Calculated properties

| Compound | Symmetry | Case | expt. | Theory | Remark | Result |
|---|---|---|---|---|---|---|
| α-MoO3 | Pnma, No. 62 | - | - | r2SCAN+rVV10 | the highest of several in any direction | LO(Γ) frequency 1061 cm-1 |
| PdSe | P42/mbc, No. 135 | geometry: r2SCAN | - | G0W0 from r2SCAN, plus r2SCAN's shift by spin-orbit coupling | - | computed Eg^dir 0.79 eV |
| Mg4Nb2O9 | P-3c1, No. 165 | - | formation enthalpy = -4424 kJ/mol (powder, DSC heat of reaction of MgO with Nb2O5) | r2SCAN+D3 | - | ΔEf -3.0 eV per atom |
| zinc blende HgSe | F-43m, No. 216 | - | Debye temperature = 151 K (from elastic constants, 10 MHz pulse-echo elastic constants) | HSEsol | - | Debye characteristic temperature 157 K |